Calculated properties

compound  symmetry  case  experiment  theory  calculated band gap [eV]
Mn2 Se1 Te1  #115  on the lattice of Zn2SeTe  Mn2 Se1 Te1 (alloy, P63mc): band gap 2.7 eV (film, UV-visible optical transmission)  PBE  0.0
InGa3Se2S2  P3m1  +2% biaxial strain in the (0001) plane  -  HSE06@PBE  1.2
Mo2 Re1 S8 Ta1  #44  -  -  optB88-vdW  0.7
rock-salt zirconium carbide  -  +1.5% uniaxial strain along [001]  -  LDA  0.0
Ge1 N8 Si2 Sn3  #6  +3% biaxial strain in the (001) plane, other dimensions held  -  GLLB-SC  2.3
Nb1 O6 Pb2 Zr1  #225  +2.4% biaxial strain in the (001) plane  -  PBE  0.0
S1 Se1 Si1  #156  -  -  TPSS  0.7
2H-SiC  P63mc  +1.5% biaxial strain in the (0001) plane  unstrained SiC (2H, P63mc): band gap 3.2 eV  HSE06@PBE  3.3
Ge2 Sn1  #58  -  -  r2SCAN  0.0
Ge1 O6 Si2  #21  +2% biaxial strain in the (010) plane  -  HSE06@PBE  6.5
SiGe  R-3m  -  Si0.5Ge0.5 (alloy, amorphous): optical gap 1.43 eV (film, hydrogenated a-Si,Ge:H, about 50 at.% Ge, magnetron sputtered, Tauc plot)  LDA  0.3
wurtzite lithium bromide  -  -  LiBr (rock salt, Fm-3m): band gap 7.6 eV (mostly low-temperature values)  GW (G0W0@PBEsol)  7.5